In$_6$GaP$_7$ in R3, #146
functional: LDA
formation energy: -0.2 eV per atom

Ru$_3$ZnSi$_2$ in P4/mmm, #123, at a pressure of 9 GPa
functional: r2SCAN
density of states within about 0.2 eV of the Fermi level: 0.575 states/eV per atom

Sr$_2$Cu$_2$O$_5$ in Pbam, #55, uniaxial strain ∥ [001]: -3%, transverse dimensions constant
functional: PBEsol
density of states within about 0.4 eV of the Fermi level: 0.427 states/eV per atom
energy relative to the unstrained cell: 7.964 meV/atom
uniaxial stress, positive in tension: -7.766 GPa

La$_3$Au$_3$Sb$_4$ in I$\bar{4}$3d, #220
functional: PBEsol
theoretical smallest direct gap: 0.747 eV
lab value: smallest direct gap 0.7 eV (polycrystal, optical reflectivity)